First-principles data

With GGA-PBEsol, we obtain for Ca3Cu4Ge4 (Immm) an average volume per atom of 17.6 Å³/atom.
Calculations on NaLuSnO4 (Pnma) with r2SCAN+rVV10 yield a ρ of 7.08 g cm⁻³, an energy relative to competing phases of 57 meV atom⁻¹ and a cohesive energy of 5.56 eV/atom.
With GGA-PBE, we obtain for LaCoCu (P-6m2) a maximum atomic magnetic moment μ_max of 0.88 μ_B, a saturation magnetic polarisation J_s of 0.00 T, an abs((N_↑ − N_↓)/(N_↑ + N_↓)) at E_F of 0.0 % and a magnetic energy difference ΔE = E_other − E_FM (lowest-energy other order) of -1 meV per magnetic atom.
With r2SCAN+rVV10, we obtain for K2SnTe2 (Pnma) an average volume per atom of 42.5 Å³/atom.
Calculations on AcGaSi (P213) with r²SCAN yield a ΔE_f of -0.58 eV/atom.
With r²SCAN, we obtain for LaRh6GaGe3 (Amm2) a ρ of 9.99 g cm⁻³, a cohesive energy of 5.40 eV/atom and a Fermi-level density of states of 0.408 per eV per atom.
With r2SCAN+rVV10, we obtain for the GaAl(0001) surface (P3m1) a γ_surf of 0.63 J m⁻².
With r²SCAN, we obtain for Ca2MgTeO6 (R-3) a calculated VBM–CBM gap of 4.07 eV.
With a learned potential, on slabs that it relaxed and DFT didn't, we obtain for GdZnGa (P-6m2) (face: (0 0 1)) an area-weighted surface energy of the Wulff shape (MLIP-relaxed slabs, no DFT relaxation) of 1.32 J m⁻², a relative area of the predominant {hkl} family on the equilibrium crystal shape (ECS), from MLIP-optimized slabs without DFT reoptimization of 76 %, a flatness of the Wulff construction from slabs optimized with a machine-learned interatomic potential and not with DFT of 1.27, an equilibrium crystal shape (ECS) elongation from MLFF-relaxed slabs without DFT relaxation of 1, a sphericity Ψ of the Wulff construction from slabs optimized with a machine-learned interatomic potential and not with DFT of 0.93 and an A({001})/A_total in the Wulff construction (slabs relaxed by MLIP only, not DFT) of 3 %.
With r2SCAN+rVV10, we obtain for the BaMg2Pt(1 3 0) surface (Cmcm) an electron work function of 3.00 eV.
Calculations on CsBaBr3 (Pnma) with r2SCAN+rVV10 yield an average volume per atom of 44.0 Å³/atom.
With r²SCAN, we obtain for the (112) surface of LaPtP (I41md) a γ_surf of 0.99 J m⁻².
With r²SCAN, we obtain for MgCu2-type ZrW2 a total magnetic moment per atom of 0.00 μB/atom.
Calculations on CaSeO4·2H2O (C2/c) with r2SCAN+rVV10 yield a ρ of 2.83 g cm⁻³, an energy relative to competing phases of 3 meV atom⁻¹ and a cohesive energy of 4.08 eV/atom. Measurements on it find a density of 2.672 g/cm³.
With r²SCAN, we obtain for CsCuHfTe3 (Cmcm) a total magnetic moment per atom of 0.00 μB/atom.
With r²SCAN, we obtain for Pr3ZnPO4 (R-3m) an average volume per atom of 17.0 Å³/atom.
With r²SCAN, we obtain for HfGe2 (Cmcm) an average volume per atom of 17.8 Å³/atom. In the lab, it shows a volume of 18.03 Å³/atom (diffraction).
With GGA-PBE, we obtain for Ba2Pt (R-3m) a ρ of 5.68 g cm⁻³, an energy relative to competing phases of -52 meV atom⁻¹, a cohesive energy of 3.77 eV/atom and a Fermi-level density of states of 0.47 per eV per atom.
Calculations on andalusite (Al2SiO5) with evGW0 from r2SCAN yield a minimum direct band gap (evGW0) of 8.74 eV. Experimentally, it has a band gap of 9.2 eV (andalusite, 300 K, normal-incidence specular reflectance).
With r²SCAN, we obtain for LaNiZn (P-62m) an average volume per atom of 19.7 Å³/atom.
Calculations on NiIn2 (Fm-3m) with r2SCAN+rVV10 yield an average volume per atom of 19.2 Å³/atom.
With r²SCAN, we obtain for BaRh2B2 (Fddd) a ρ of 7.57 g cm⁻³, an energy relative to competing phases of 45 meV atom⁻¹, a cohesive energy of 5.57 eV/atom and a Fermi-level density of states of 0.24 per eV per atom.
Calculations on Ca3SiO5 (P4/ncc) with HSE yield a calculated VBM–CBM gap of 5.71 eV.
With PBE, we obtain for the Pt overlayer on Co/Ir(111) held at 150 °C a lowest second-layer exchange energy of 0.85 eV, a M-CO stretch of top-site CO of 446 cm-1, a desorption T of 296 K and a θ_CO of 0.20 ML.
Calculations on MoS2: monolayer MoS2 with 2 C and 1 O added, and 2 S removed, structure 7b5c67 with PBEsol yield a net change in energy since the start of 0.11 eV.
Calculations on the (310) surface of La3PbB (Pm-3m) with r²SCAN yield a γ_surf of 0.90 J m⁻².
With PBEsol interface line-up with HSE06 oxide band edges, we obtain for TaC on 1.8 nm HfO2 and 0.7 nm SiO2, oxygen plane with 3 N an effective work function of the gate electrode (Φ_m,eff) of 4.28 eV.
With GGA-PBEsol, we obtain for BeWO4 (F-43m) a total magnetic moment per atom of 0.00 μB/atom.
With r²SCAN, we obtain for CdP2H6I2 (C2/m) an electronic dielectric permittivity ε_el (r2SCAN meta-GGA) of 3.83.
With r²SCAN, we obtain for Ce2NiCu (Fm-3m) a maximum atomic magnetic moment μ_max of 0.83 μ_B, a saturation magnetic polarisation J_s of 0.00 T, an abs((N_↑ − N_↓)/(N_↑ + N_↓)) at E_F of 0.0 % and a magnetic energy difference ΔE = E_other − E_FM (lowest-energy other order) of -13 meV per magnetic atom.
Calculations on AcTiRh (P4/nmm) with r²SCAN yield a ΔE_f of -0.52 eV/atom.
With r²SCAN, we obtain for Ru3OsSi2 (P4/mmm) a ρ of 11.87 g cm⁻³, a cohesive energy of 6.43 eV/atom and a Fermi-level density of states of 0.254 per eV per atom.